Formula; Space group; System; Functional; Remark; Net moment [μB per atom]; measured
iron cobalt boride (Fe3CoB4); Imm2; +0.5% strain applied along the [100] axis; SCAN; -; 0.6; -
RhCo3; Cmmm; +1.6% biaxial strain in the (010) plane; DFT (LDA); -; 1.4; -
Rh-Co compound RhCo; Pm-3m; -; MS2; -; 1.6; -
FeWS3Se; P3m1; -; rev-vdW-DF2; -; 0.3; -
Sm2YCdZn4; R-3m; -1% uniaxial strain along [0001]; DFT (LDA); -; 1.5; -
Sr2Cu3O4Br2; I4/mmm; +1% strain along the [001] axis, no transverse cell relaxation; DFT (r2SCAN); -; 0.1; -
H12CuGeN2O6; P-1; on the lattice of H12CuSnN2O6; r2SCAN+D3(BJ); -; 0.0; -
B2 CoFe; Pm-3m; -1% strain applied along the [110] axis; DFT (PBEsol); -; 2.2; unstrained CoFe (CuZn type, Pm-3m): saturation moment per atom = 2.35 μB (0 K, ordered state)
SrAsFeReO6; R3; lattice parameters set to SrAsFeMnO6 values; DFT (PBE); -; 0.2; -
lanthanum bismuth ruthenium oxide (LaBiRu2O6); R3; -; revTPSS; -; 0.2; -
KAg2CoO3; Pnma; -; PBE+U; -; 0.0; -
Ni8CN; P4/mmm; (100)-layered antiferromagnetic order; DFT (PBEsol); -; 0.3; -
CoPb3S4; Cmmm; on the lattice of SnPb3S4; DFT (PBEsol); -; 0.4; -
Co2OSeI2; Pmm2; -; r2SCAN+rVV10; -; 0.5; -
Ti3MoRuCo; P4mm; +1% biaxial strain in the (001) plane; DFT (LDA); -; 0.0; -
cesium cobalt bromide (Cs3CoBr5); I4/mcm; (001) biaxial strain, ε = +1%; rSCAN; -; 0.3; -
Co-Pt-Al compound Co2PtAl; Pmmm; (100) biaxial strain, ε = -1.6%; DFT (PBE); -; 0.6; -
Cr-Ga compound CrGa4; Immm; -; WC; not the ground state; 0.6; -
bismuth vanadium oxide (BiVO3); P4mm; -; DFT (PBEsol); -; 0.4; -
iron telluride (FeTe); F-43m; -; LAK; not the ground state; 1.9; -
zirconium vanadium nitride (Zr2VN3); C2/m; (001) biaxial strain, ε∥ = +2%, ε⊥ = 0; DFT (PBEsol); -; 0.0; -
La2Fe3AuSi4; P-4m2; -; DFT (r2SCAN); not the ground state; 0.8; -
L10 FePt; -; (001) biaxial strain, ε∥ = +1.6%, ε⊥ = 0; WC; -; 1.6; unstrained FePt (P4/mmm): net moment = 1.7 μB/atom
Fe-Co compound FeCo7; P4/mmm; +1.12% shear, axes [110] and [001]; DFT (PBE); -; 1.7; -